First-principles data

Crystal & Space group & System & Theory & Result & observed \\
\hline
MgZnSiO4 & Imma & - & DFT-PBEsol & lattice constant a 5.629 Å; lattice constant b 5.759 Å; lattice constant c 8.518 Å & - \\
InAlSbAs & No. 156 & tellurium dopant on an arsenic site, x_Te = 25% & DFT-r2SCAN & lattice constant a 4.397 Å; lattice constant c 7.162 Å; mean distance from the doped site to its 4 nearest neighbours 2.900 Å; change in volume per atom 4.302 % & - \\
AlB2-type HfB2 & P6/mmm & Pb substituting for Hf, 25% Pb & DFT-PBEsol & lattice constant a 3.123 Å; lattice constant c 3.725 Å; mean distance from the doped site to its 12 nearest neighbours 2.617 Å; change in volume per atom 7.323 % & - \\
La2Pt3Pd3 & P-4m2 & - & DFT (LDA) & lattice constant a 4.140 Å; lattice constant c 8.231 Å & - \\
Hf3TiC2N2 & P4mm & S substituting for N (next to 2 Hf and 4 Ti), 1 in 8 & DFT-PBE & lattice constant a 3.239 Å; lattice constant c 9.187 Å; mean distance from the doped site to its 6 nearest neighbours 2.476 Å; change in volume per atom 2.839 % & - \\
Cd & - & (001) film, about 11 Å thick & DFT-PBE & lattice constant a 3.191 Å; mean distance to the nearest neighbour 3.176 Å; height between the outermost atoms 9.201 Å & - \\
Al$_4$P$_3$As & No. 6 & - & DFT-r2SCAN & lattice constant a 6.403 Å; lattice constant b 3.898 Å; lattice constant c 6.748 Å & - \\
Sn$_9$Se$_{16}$Cl$_2$ & No. 160 & long dopant–dopant distance & r²SCAN+D3(BJ) & lattice constant a 11.53 Å; lattice constant c 18.30 Å; shortest distance between the two Cl atoms 6.095 Å & - \\
hcp zinc & No. 194 & - & DFT-PBEsol & lattice constant a 2.612 Å; lattice constant c 4.797 Å; density 7.661 g/cm³; mean distance to the nearest neighbour 2.612 Å; shortest distance between two atoms 2.612 Å & a = 2.665, c = 4.947 Å (hcp), density 7.14 g/cm³ (hcp, 293 K) \\
Ti$_2$CGe MAX phase & - & molybdenum dopant on a titanium site, 1 out of 16 & DFT-PBE & lattice constant a 3.083 Å; lattice constant c 13.00 Å; mean distance from the doped site to its 3 nearest neighbours 2.132 Å; change in volume per atom -0.444 % & - \\
CSi$_3$ & No. 160 & - & DFT-PBE & lattice constant a 3.401 Å; lattice constant c 17.73 Å & - \\
Zn$_6$S$_5$Se & No. 156 & cadmium dopant on a zinc site (site 2 of 6), 1 out of 18 & DFT-PBE & lattice constant a 3.897 Å; lattice constant c 19.13 Å; mean distance from the doped site to its 4 nearest neighbours 2.530 Å; change in volume per atom 1.504 % & - \\
WIrO$_4$ & No. 109 & antimony dopant on an iridium site, x_Sb = 25% & DFT-r2SCAN & lattice constant a 6.561 Å; lattice constant c 6.376 Å; mean distance from the doped site to its 6 nearest neighbours 2.155 Å; change in volume per atom 3.314 % & - \\
Ga$_5$AlN$_6$ & No. 157 & carbon dopant on a nitrogen site (site 1 of 3), x_C = 16.7% & DFT-PBE & lattice constant a 5.565 Å; lattice constant c 5.289 Å; mean distance from the doped site to its 4 nearest neighbours 1.980 Å; change in volume per atom 2.181 % & - \\
PtGe2 & Pnnm & - & DFT-PBEsol & lattice constant a 5.780 Å; lattice constant b 6.205 Å; lattice constant c 2.919 Å; density 10.80 g/cm³; mean distance to the nearest neighbour 2.500 Å; shortest distance between two atoms 2.500 Å & a = 5.779, b = 6.197, c = 2.914 Å (diffraction, on the paper's own axes) \\
GaAl2N3 & Cm & Hg substituting for Ga (site 1 of 2), 1 in 6 & DFT-PBEsol & lattice constant a 11.62 Å; lattice constant b 3.147 Å; lattice constant c 7.492 Å; mean distance from the doped site to its 4 nearest neighbours 2.203 Å; change in volume per atom 2.353 % & - \\